chalcopyrite CuInSe2 [I-42d], +3% biaxial strain in the (001) plane, other dimensions held by SevenNet-l3i5 (machine-learned potential) → energy relative to the unstrained cell 15.45 meV/atom, mean in-plane stress, positive in tension 3.031 GPa
Na$_{6}$S$_{2}$HCl [#5] by PET-OMat-S (machine-learned potential) → volume 26.2 Å³/atom
PbGeCS [#156], -1.5% biaxial strain in the (0001) plane, other dimensions held by PBEsol+D3(BJ) → mean Fermi velocity 2.623 10⁵ m/s
LiCd$_{2}$Ge [#216], at 1.5 GPa by PET-MAD-S 1.6 (machine-learned potential) → volume 18.9 Å³/atom
GeSSe [#156] by r2SCAN+rVV10 (remark: doubtful) → hole mass (harmonic mean over directions) 0.512 m_e
ScYN$_{2}$ [#123] by r²SCAN → hole mass (harmonic mean over directions) 0.364 m_e
ZrSi$_{5}$N$_{8}$ [#6], on the lattice of GeSi5N8 by HSE06@PBE → calculated smallest direct gap 4.443 eV
PtPdSe2S2, sheet, +1% uniaxial strain along a shortest lattice vector by PBE (remark: doubtful) → electron affinity 4.46 eV
L1₁-ordered CuPt by revPBE (remark: doubtful: it includes the strain energy of another functional's geometry) → formation energy -0.16 eV/atom
bcc metallic silver by rev-vdW-DF2 → volume 17.7 Å³/atom [experimental value: Ag (Fm-3m): volume 17.05 Å³/atom (293 K, diffraction)]
PtCoSi [F-43m] by r²SCAN → lowest optical phonon at the zone centre (negative if imaginary) 236.8 cm⁻¹
Sn$_{4}$CdMgO$_{6}$ [#156] by CHGNet 0.3.0 (machine-learned potential) (remark: without LO-TO splitting) → highest zone-center phonon 476 cm-1
SiH [#164], -2% biaxial strain in the (0001) plane by r2SCAN+D3(BJ) (remark: doubtful) → hole mass (harmonic mean over directions) 0.291 m_e
Cu4Zn [P-6m2], +1.8% shear strain between [0001] and [11-20] by PBE → mean distance to the nearest neighbour 2.562 Å, shortest distance from Zn to its first shell of neighbours 2.606 Å, longest distance from Zn to its first shell of neighbours 2.648 Å
NiCo$_{2}$Fe$_{3}$ [#65] by PBE → density of states within about 0.2 eV of the Fermi level 0.896 states/eV per atom, spin polarisation near the Fermi level -69.80 %, largest spin moment on one atom 2.710 μB
Cd$_{2}$SbBr [#166] by r²SCAN → volume 28.2 Å³/atom
Sn4SeTe7 [Pm], on the lattice of W4SeTe7 by r2SCAN+rVV10 → density of states within about 0.4 eV of the Fermi level 0.382 states/eV per atom
ZnCuO$_{2}$ [#156] by revPBE → volume 12.4 Å³/atom
Hg$_{2}$STe [#166] by PBEsol → volume 23.6 Å³/atom
α-trilithium antimonide by HSE06@PBE → calculated smallest direct gap 2.531 eV [experimental value: Li3Sb (Fm-3m): smallest direct gap 3.1 eV (film, optical)]
strontium titanium trioxide [#38], +1.6% uniaxial strain along [100], other dimensions held by r²SCAN → calculated band gap 2.33 eV [experimental value: unstrained SrTiO3 (perovskite): band gap 3.2 eV (approximate value)]
In$_{3}$PSb$_{2}$ [#139] by SevenNet-0 (machine-learned potential) → formation energy 0.02 eV/atom
SnNbSe$_{4}$ [#164] by PBE+D3(BJ) → density 6.309 g/cm³, mean distance to the nearest neighbour 2.659 Å, lattice constant a 3.647 Å, lattice constant c 12.05 Å, mean distance from the Nb site to its 6 nearest neighbours 2.636 Å
Zn$_{5}$SSe$_{2}$Te$_{2}$ [#44], -0.8% uniaxial strain along [100] by PBEsol → hole mass (harmonic mean over directions) 0.215 m_e, energy relative to the unstrained cell 0.422 meV/atom, uniaxial stress, positive in tension -0.615 GPa